At the DFT-PBEsol level, I at the S position in hexagonal S2 W1 in P6₃/mmc (1 out of 16) (remark: doubtful: it includes the strain energy of another functional's geometry) shows a ΔE_sub of 2.55 eV.

At the DFT-r2SCAN level, Ge at the Sb position in cubic Na3 O4 Sb1 in P-43n (1 out of 4) shows a calculated widest DOS gap near the Fermi level EF of 2.854 eV and a calculated occupied-unoccupied gap of 0.000 eV.

According to DFT-PBEsol, monoclinic Al1 In1 O3 in Cm has an average distance d_avg from In to the 4 nearest atoms of 2.085 Å.

According to DFT (LDA), orthorhombic ordered Sn₀.₅Si₀.₂₅Ge₀.₂₅O₂ in Immm has a calculated bandgap of 1.74 eV.

At the DFT (LDA) level, orthorhombic Li1 Sb1 Sr1 in Pnma shows an atomic volume of 25.6 Å3/atom. Experiment gives Li1 Sb1 Sr1 (Pnma) a volume of 27.29 Å³/atom (diffraction).

At the DFT-PBEsol level, trigonal Cu6 S2 Se3 Te1 in P3m1 shows a D_calc of 5.953 g/cm3, an avg. NN distance rNN of 2.336 Å, a lattice parameter a of 3.884 Å, a unit-cell parameter c of 17.29 Å, an average distance d_avg from S to the 4 nearest atoms of 2.323 Å and an average distance d_avg from Te to the 4 nearest atoms of 2.452 Å.

At the HSE06@PBE level, orthorhombic ordered AlP₀.₅As₀.₅ in Pmn2₁ shows a calculated bandgap of 2.05 eV.

According to PET-MAD-S 1.6 (machine-learned potential), γ-TiCu in P4/nmm has an atomic volume of 14.1 Å3/atom. Experiment gives it a volume of 14.22 Å³/atom (diffraction).

According to DFT-PBE, a (100) slab of monoclinic Rh5 Ru1 in C2/m (17.0 Å thick layer) has a work function of 4.97 eV.

At the DFT-PBE level, a (001) slab of monoclinic As1 Ni2 P1 S2 in P2₁ (11.3 Å thick layer) shows a work function of 4.92 eV.

At the PET-OMAD-S+D3(BJ) (machine-learned potential) level, tetragonal Al1 O8 Sc1 Ta1 V1 in I-4 shows an atomic volume of 9.7 Å3/atom.

At the DFT-r2SCAN level, a (110) slab of monoclinic Bi2 In2 Ni3 in C2/m (4.0 Å thick layer) shows a work function of 4.14 eV.

According to r2SCAN+D4, a freestanding sheet of rhombohedral Sb₂Se₃ (3L) has an ionization potential of 5.26 eV. In experiments on Sb2Se3 (orthorhombic, Pbnm setting, Pnma), the ionisation energy is 5.13 eV ((100) face, XPS valence band edge and secondary electron cut-off).

According to PBE0, a neutral Al vacancy (site 1 of 3) in rhombohedral ordered In₀.₅Al₁.₅O₃ in R3 (simulation box of 40 atoms) has a calculated widest DOS gap near the Fermi level EF of 3.286 eV, a calculated occupied-unoccupied gap of 1.422 eV, a total magnetic moment per cell of 3 Bohr magnetons and a maximum site-projected spin moment of 0.535 Bohr magnetons.

According to HSE06@PBE, monoclinic ordered ZrGe₀.₅Si₁.₅N₄ in Pm has a calculated bandgap of 3.46 eV.

At the SevenNet-0 (machine-learned potential) level, the (11-20) surface of CuZnSe2 in R3m (4.0 Å film) shows a surface energy per unit area of 0.25 J/m^2.

According to DFT-HSE06, Mg at the In position in monoclinic Ag1 Cl1 In1 P1 in Cm (11.1% Mg-doped, at a (10-10) biaxial strain of +4.5% (ordered structure's axes)) (remark: doubtful) has a total magnetic moment per cell of 1 Bohr magnetons.

At the SevenNet-l3i5 (machine-learned potential) level, a (11-20) slab of trigonal As1 Eu1 P1 Zn2 in P3m1 (8.2 Å thick layer) shows a surface energy per unit area of 0.59 J/m^2.

At the HSE06@PBE level, the (100) surface of ZrOSe in P4/nmm (7.3 Å film) shows an ionization potential of 5.55 eV.

According to DFT-PBEsol, orthorhombic Ca1 Cu4 Zn1 in Cmmm has a D_calc of 6.650 g/cm3, an avg. NN distance rNN of 2.561 Å, a lattice parameter a of 5.052 Å, a unit cell dimension b of 8.793 Å, a unit-cell parameter c of 4.043 Å and an average distance d_avg from Zn to the 6 nearest atoms of 2.519 Å.

At the DFT-r2SCAN level, hexagonal ordered Ta₀.₈Nb₀.₂N in P-6m2 shows a density of states within about 0.4 eV of the Fermi energy of 0.048 states/eV per atom.

According to DFT-PBEsol, a neutral Cl vacancy (3-fold site) in trigonal Cl3 Cs2 Na1 in P-3m1 (simulation box of 24 atoms) (remark: doubtful: the moment doesn't fit the electron count, so bands are partly filled on this k-mesh) has a total magnetic moment per cell of 0.889 Bohr magnetons and a maximum site-projected spin moment of 0.010 Bohr magnetons.

At the DFT-PBE level, a neutral Cd vacancy in zinc-blende CdTe in F-43m (32-atom cell) (remark: doubtful) shows a total magnetic moment per cell of 0.137 Bohr magnetons and a maximum site-projected spin moment of 0.011 Bohr magnetons.

At the DFT-PBEsol level, Ge at the B position in a sheet of B1 N1 (1 out of 16) shows a total magnetic moment per cell of 1 Bohr magnetons and a maximum site-projected spin moment of 0.298 Bohr magnetons.

At the r2SCAN+D3(BJ) level, a neutral Si vacancy in beta-Y₂Si₂O₇ in C2/m (pure-element reservoirs, 33-atom supercell) (remark: doubtful: it includes the strain energy of another functional's geometry) shows a formation enthalpy of 16.10 eV.

At the PET-OMat-S (machine-learned potential) level, tetragonal Ge2 Ir1 Ni1 Pd2 in P-4m2 shows an atomic volume of 14.9 Å3/atom.

According to DFT-r2SCAN, orthorhombic ordered Ta₀.₅Nb₀.₅As₀.₅P₀.₅ in Imm2 has a formation energy of -0.89 eV per atom.

According to DFT-PBEsol, a (010) slab of monoclinic Al3 Ir1 in C2/m (5.8 Å thick layer) has an avg. NN distance rNN of 2.525 Å, a vertical distance between the film's topmost and bottommost nuclei of 4.494 Å and a minimum nearest-neighbour distance of 2.515 Å.

At the DFT-r2SCAN level, Ge at the In position in a sheet of In1 Se1 (1 out of 24) shows a lattice parameter a of 4.037 Å, a vertical height h between the lowest and highest atoms of 5.339 Å, a mean distance between the dopant and its 4 nearest neighbours of 2.609 Å and a relative change in area per atom of 0.071 %.

According to vdW-DF, cubic Ag in Fm-3m has a density of states within about 0.2 eV of the Fermi energy of 0.278 states/eV per atom and a mean Fermi speed of 14.25 10⁵ m/s.

At the DFT-PBEsol level, SnPbSi3Ge5 in P1 shows an energy of mixing ΔE_mix (reference states: Sn₂Si₃Ge₅ and Pb₂Si₃Ge₅, both in space group C2) of 0.850 meV per atom.

According to DFT-PBEsol, monoclinic ordered Cs₀.₅Rb₁.₅Se₃ in Cm has a hole conductivity effective mass (directional harmonic mean) of 1.494 mₑ and an energy of mixing ΔE_mix (reference states: Rb₂Se₃ and Cs₂Se₃, both in space group Cmc21) of -0.363 meV per atom.